Calculated properties

* tetragonal AlZrCN (P4/mmm, no. 123): r2SCAN meta-GGA (remark: without LO-TO splitting) highest phonon wavenumber at q = 0 (without LO–TO splitting) 619 cm⁻¹
* fluorite-type CoSi2 (Fm-3m, no. 225), -2% biaxial strain in the (001) plane: PW91 (remark: without LO-TO splitting) highest phonon wavenumber at q = 0 (without LO–TO splitting) 359 cm⁻¹
* rhombohedral MgSiO3 (R3c, no. 161): rigid-ion Morse (force field) (remark: without LO-TO splitting) highest phonon wavenumber at q = 0 (without LO–TO splitting) 950 cm⁻¹; vs experiment: MgSiO3 (R-3): highest zone-centre phonon = 802 cm⁻¹ (powder, 293 K, Raman spectroscopy)
* chalcopyrite AgAlTe2, +2.25% biaxial strain in the (001) plane, other dimensions held: DFT (PBE) (remark: without LO-TO splitting) highest phonon wavenumber at q = 0 (without LO–TO splitting) 286 cm⁻¹